formula  space group  case  method  atomic volume [Å3/atom]  measured
Sb4S3Te3  No. 12  -1% biaxial strain parallel to (001)  PBE+D3(BJ)  27.9  -
h-BN  No. 194  -2% biaxial strain parallel to (0001)  rev-vdW-DF2  8.6  unstrained BN (P63/mmc): volume = 9.04 Å³/atom (diffraction)
Mo3Co  Pm-3n  -  PET-OMat-S (machine-learned potential)  14.5  -
GaAlSe3  C2/m  +2% biaxial strain in the (001) plane  PET-OMat-S (machine-learned potential)  23.8  -